Simulation summary

According to GGA-PBEsol, cubic CaGaH5 [No. 216] has a m_e* of 0.37 m₀. According to GGA-PBEsol, orthorhombic TiTaCSi [No. 25] has a calculated bandgap energy of 0.00 eV. At the LDA level, tetragonal TaPd2Al [No. 123] (+2% biaxial strain in the (001) plane) shows an atomic volume of 14.7 Å3/atom. According to HSE06, monoclinic BaAgBiTe3 [No. 11] has a calculated direct gap E_g,dir of 1.342 eV. At the PET-OMat-S (machine-learned potential) level, rhombohedral BeHg4SSe4 [No. 160] shows a C44 of 15.72 GPa, a ν_VRH of 0.355, a longitudinal sound velocity v_l (polycrystalline) of 3.060 km s⁻¹, a polycrystalline transverse sound velocity of 1.450 km s⁻¹ and an elastic Debye temperature θ_D of 161.5 K. According to SCAN, half-Heusler TiIrAs [F-43m] has a calculated direct gap E_g,dir of 0.897 eV. As measured, unstrained TiO2 (brookite, Pbca) has a band gap of 3.2 eV (direct). According to r2SCAN0, brookite TiO2 [Pbca] (+4.5% shear strain between [100] and [001]) has a calculated direct gap E_g,dir of 4.971 eV, a strain energy per atom of 8.003 meV/atom and a τ of 5.414 GPa. When Al0.8In0.2N (alloy, P63mc) is measured, the band gap is 4.24 eV (film, along c, 300 K, spectroscopic ellipsometry). At the LAK level, InAl4N5 [Imm2] shows a calculated direct gap E_g,dir of 3.049 eV. At the r²SCAN level, cubic YPdCd4 [No. 216] shows a ρ of 8.432 g/cc. At the r²SCAN level, orthorhombic BaSr3SnGe3 [No. 25] shows a lowest zone-center optical phonon frequency (negative if imaginary) of 42.07 cm-1. At the GGA-PBEsol level, orthorhombic PbCd2Se3 [No. 44] (on the lattice of PbCd2S3) shows a lowest zone-center optical phonon frequency (negative if imaginary) of -36.94 cm-1, an ε_∞ (isotropic average) of 8.014 and a n_∞ (orientational average) of 2.831. According to HSE06, monoclinic MgCd2HgS4 [No. 6] (+2.4% uniaxial strain along [001]) has a calculated bandgap energy of 2.07 eV. According to r²SCAN, orthorhombic TaNbPd3 [No. 63] has a lowest zone-center optical phonon frequency (negative if imaginary) of 81.46 cm-1. According to PET-OMAD-S+D3(BJ) (machine-learned potential), rhombohedral tellurium disulfide [No. 166] (-3% biaxial strain in the (0001) plane, other dimensions held) (remark: doubtful: it relaxed to a cell whose proportions differ from the given one's by over 8%) has a lowest zone-center optical phonon frequency (negative if imaginary) of 127.8 cm-1. At the PET-OMat-S (machine-learned potential) level, monoclinic Nb2Ta3 [No. 12] shows a bulk modulus B_0 of 178 GPa. According to SevenNet-l3i5 (machine-learned potential), cubic W3Cr [No. 225] has a longitudinal sound velocity v_l (polycrystalline) of 4.874 km s⁻¹, a polycrystalline transverse sound velocity of 1.938 km s⁻¹ and an elastic Debye temperature θ_D of 265.0 K. Experiment gives ZnGeN2 (Pna21) a band gap of 3.3 eV (orthorhombic, direct). According to optB86b-vdW, orthorhombic zinc germanium nitride [No. 33] has a calculated bandgap energy of 1.92 eV. At the HSE06 level, monoclinic Li2Sn2Se3 [No. 12] shows an a of 13.66 angstrom, a lattice constant b of 4.287 angstrom, a c of 6.728 angstrom, a ρ of 4.655 g/cc, a mean NN distance of 2.576 angstrom and a lattice angle β of the conventional cell of 117.9 deg. According to PBEsol+D3(BJ), CdZn3SeTe3 [Amm2] has a polycrystalline transverse sound velocity of 1.902 km s⁻¹ and an elastic Debye temperature θ_D of 211.8 K. According to HSE06, monoclinic PbMgZn2Se2Te2 [No. 8] has a calculated bandgap energy of 1.81 eV. According to GGA-PBEsol, trigonal LaInAlGe2 [No. 156] (on the lattice of SrInAlGe2) has an e-ph resistivity at room temperature (I ∥ ab) of 39.16 μΩ-cm, a ρ_ph(300 K) along c of 85.40 μΩ-cm, an EPC constant λ of 0.602 and an electron mean free path at room temperature of 4.028 nm. At the r2SCAN+SOC level, tetragonal MoTi5N6 [No. 123] (on the lattice of ZrTi5N6) shows a calculated bandgap energy of 0.00 eV. At the GGA-PBEsol level, Ba3Mg2As4 [C2/m] (at 1.5 GPa) shows a lowest zone-center optical phonon frequency (negative if imaginary) of 58.51 cm-1. At the r²SCAN level, rhombohedral Rb2KAu3Bi2 [No. 166] (remark: without LO-TO splitting) shows a highest Γ-point phonon frequency of 156 cm-1.